{"formula": "ScBi2TiO6", "sg": "R3, no. 146", "case": "(0001) plane strained biaxially by -1.5%", "xc": "PBE", "volume [Å³ per atom]": 13.1}
{"formula": "bcc Sn", "sg": "Im-3m, no. 229", "measured": "Sn (I41/amd): volume 27.06 Å³/atom (298 K, diffraction)", "xc": "LDA", "volume [Å³ per atom]": 25.6}